First-principles data

crystal & symmetry & system & theory & remark & result & lab value \\
\hline
VW2CN2 & Amm2, No. 38 & on the lattice of NbW2CN2 & LAK & - & density of electronic states g(E) within roughly 0.2 eV on either side of the Fermi level 0.398 states/eV per atom & - \\
Sc2RuNi & P4/mmm, No. 123 & - & DFT-LDA & - & density of electronic states g(E) within roughly 0.2 eV on either side of the Fermi level 0.372 states/eV per atom; avg. Fermi velocity vF 4.499 10⁵ m/s & - \\
CaAuAs & P-6m2, No. 187 & - & GW (G0W0@PBE) & - & density of electronic states g(E) within roughly 0.2 eV on either side of the Fermi level 0.223 states/eV per atom; avg. Fermi velocity vF 5.534 10⁵ m/s & - \\
hcp Ag & P6_3/mmc, No. 194 & +2% biaxial strain in the (11-20) plane, other dimensions held & v2-sregTM & - & density of electronic states g(E) within roughly 0.2 eV on either side of the Fermi level 0.286 states/eV per atom; avg. Fermi velocity vF 13.46 10⁵ m/s & - \\
FePdPt2 & P4/mmm, No. 123 & +1.5% uniaxial strain along [110] & GGA-PBEsol & - & density of electronic states g(E) within roughly 0.2 eV on either side of the Fermi level 1.069 states/eV per atom; avg. Fermi velocity vF 2.836 10⁵ m/s; maximum site-projected spin moment 3.256 Bohr magnetons; energy difference ΔE with respect to the unstrained lattice 2.682 meV/atom; stress along the uniaxial loading direction (positive for tension) 3.693 GPa & - \\
ZrTiSe2Te2 & P3m1, No. 156 & +1% uniaxial strain along [11-20], other dimensions held & r2SCAN+rVV10 & - & density of electronic states g(E) within roughly 0.2 eV on either side of the Fermi level 0.272 states/eV per atom & - \\
L12 Pt3Ag & Pm-3m, No. 221 & - & SG4 & - & density of electronic states g(E) within roughly 0.2 eV on either side of the Fermi level 0.868 states/eV per atom & - \\
MnSb2 & I4/mcm, No. 140 & - & r2SCAN+rVV10 & - & density of electronic states g(E) within roughly 0.2 eV on either side of the Fermi level 0.486 states/eV per atom; maximum site-projected spin moment 3.739 Bohr magnetons & MnSb2 (Pnnm): ordered moment = 2.7 μB (for Mn, 4 K, powder neutron diffraction) \\
beta-LiAl & Fd-3m, No. 227 & +0.75% biaxial strain in the (110) plane & HSE & doubtful: the k-mesh, or the interpolation on it, may be too coarse & density of electronic states g(E) within roughly 0.2 eV on either side of the Fermi level 0.125 states/eV per atom & - \\
Ti2V2C3 & I4/mmm, No. 139 & - & MS-B86bl & - & density of electronic states g(E) within roughly 0.2 eV on either side of the Fermi level 0.602 states/eV per atom & - \\
HfTaSnSe6 & P3m1, No. 156 & - & vdW-DF2 & - & density of electronic states g(E) within roughly 0.2 eV on either side of the Fermi level 0.348 states/eV per atom & - \\
BaLaPt2Bi2 & P-3m1, No. 164 & on the lattice of BaLaNi2Bi2 & HSE & - & density of electronic states g(E) within roughly 0.2 eV on either side of the Fermi level 0.251 states/eV per atom & - \\